DFT results

ZrFeNiSi2 (I-4m2), (100) surface plane, 7.4 Å film by LDA -> average DOS within approximately ±0.2 eV of the Fermi level 0.934 states/eV per atom
Zr3Ti2Zn, (110) film, about 9 Å thick, with Hf for the outermost Ti by PBEsol+DMFT -> largest long-lived d-shell local moment in the paramagnetic state 0.155 Bohr magnetons, largest unscreened (instantaneous) d-shell local moment 1.622 Bohr magnetons, quasiparticle mass enhancement factor m*/mb 1.033
La2Pt4SnSi3 (C222), germanium replacing silicon (5-fold site), 1 in 9 by PET-OMat-S (machine-learned potential) -> substitution energy E_sub 0.3 eV
AsSeCl (P3m1), isolated sheet, 2 layers by PBEsol+D3(BJ)+SOC (remark: doubtful) -> electron affinity (EA) 4.2 eV
aluminum diboride (AlB2) (P6/mmm), silicon replacing aluminum, 1 in 8 by r²SCAN+D3(BJ) -> average DOS within approximately ±0.4 eV of the Fermi level 0.123 states/eV per atom
Ru3Pt5 (P4/mmm), (110) surface plane, 5.8 Å film by PBEsol -> workfunction 5.4 eV
Rb3IrO4 (I4/mmm), rhodium replacing iridium, 1 in 4 by HSE06 -> substitution energy E_sub 1.4 eV
Mg4Ir2GeSi (P-6m2), arsenic replacing germanium, 1 in 4 by HSE06 -> substitution energy E_sub -0.1 eV
USb2O6 (C2/m), isolated sheet, 2 layers by HISS -> VBM depth below vacuum 6.8 eV
Pb2CdS3 (Immm), (001) surface plane, 6.1 Å film by HSE06 -> calculated bandgap energy 0.5 eV
BaPtTeO6 (P312) by PBEsol -> calculated lowest direct band-gap energy E_dir 2.236 eV
Ta3Ni4 (I4/mmm), (100) surface plane, 7.8 Å film by HSE06 (remark: doubtful: it includes the strain energy of another functional's geometry) -> surface energy γ 3.1 J m⁻²
CaCuZnAl (R3m), (11-20) surface, 4.2 Å film by r²SCAN+D3(BJ) -> average DOS within approximately ±0.2 eV of the Fermi level 0.656 states/eV per atom
D024 TiPt3 (P63/mmc), lutetium replacing titanium (site 2 of 2), 1 in 8 by HSE06 -> average DOS within approximately ±0.4 eV of the Fermi level 0.301 states/eV per atom
ordered Sn0.5Ge0.25Si0.25 (Pm), (010) surface plane, 14.8 Å film, hydrogen-capped by HSE06 -> calculated bandgap energy 1.1 eV
Mg3Sc3Pd2Au (P-62m), (10-10) surface plane, 12.4 Å film by PBEsol -> calculated bandgap energy 0.0 eV
Ni5GeSi (P4/mmm), Ga substituting for Ge, 1 in 4 by MS-PBEl (remark: doubtful: it includes the strain energy of another functional's geometry) -> substitution energy E_sub 0.1 eV
CuSbSF2 (Cmcm) by PET-MAD-S 1.6 (machine-learned potential) -> Debye temperature from elastic constants 207.2 K
MgSO4 (I41/amd), (110) surface, 9.3 Å film by HISS -> VBM depth below vacuum 10.0 eV
barium iridate (BaIrO3) (P63mc), (10-10) surface plane, 14.8 Å film by HSEsol (remark: doubtful: the cells may differ in a second way, such as a distortion that only some of them made, so their differences needn't come from the stated change) -> average DOS within approximately ±0.2 eV of the Fermi level 0.277 states/eV per atom
Ti3Cu (P4/mmm) by r²SCAN -> average DOS within approximately ±0.2 eV of the Fermi level 0.851 states/eV per atom, average band velocity magnitude at EF 2.156 10⁵ m/s
CuAu-ordered copper indium sulfide (P-4m2), palladium replacing indium, 1 in 8 by LDA (remark: doubtful: the moment doesn't fit the electron count, so bands are partly filled on this k-mesh) -> M_tot per cell 1.238 Bohr magnetons, largest single-site spin moment (m_max) 0.379 Bohr magnetons
hexagonal Ti3Sn, (10-11) surface plane, 6.9 Å film by HSE06 (remark: doubtful: it includes the strain energy of another functional's geometry) -> surface energy γ 2.0 J m⁻²
Cs2OsCl5Br (I4mm), (100) surface plane, 3.6 Å film by HSE06 -> calculated bandgap energy 1.7 eV
V3Rh2Pt (P4/mmm), (110) surface plane, 3.8 Å film by optB88-vdW -> workfunction 4.7 eV
ferropseudobrookite (iron dititanate), (001) surface plane, 15.0 Å film by PET-OMat-S (machine-learned potential) -> surface energy γ 1.0 J m⁻²
NaCd4P3 (R-3m), (11-20) surface plane, 10.8 Å film by sX-LDA -> calculated bandgap energy 0.4 eV; vs experiment: NaCd4P3 (R-3m): band gap = 1.0 eV (nanostructure, diffuse reflectance)
D022 niobium trialuminide, (100) surface plane, 5.7 Å film by r²SCAN -> calculated bandgap energy 0.0 eV; vs experiment: bulk NbAl3 (phase not stated): band gap = 0 eV (metallic, no gap)
NbSiC2 (Pmn21), (100) surface, 4.8 Å film by PBEsol -> average DOS within approximately ±0.2 eV of the Fermi level 0.256 states/eV per atom
In3Se (R-3m), (10-10) surface, 5.7 Å film by r²SCAN -> calculated bandgap energy 0.0 eV
V3Ru2Ga2 (R-3m), (10-11) surface plane, 3.6 Å film by r²SCAN -> surface energy γ 2.8 J m⁻²
Ag5Cu (Amm2), (010) surface plane, 8.4 Å film by MEAM (force field) -> surface energy γ 0.9 J m⁻²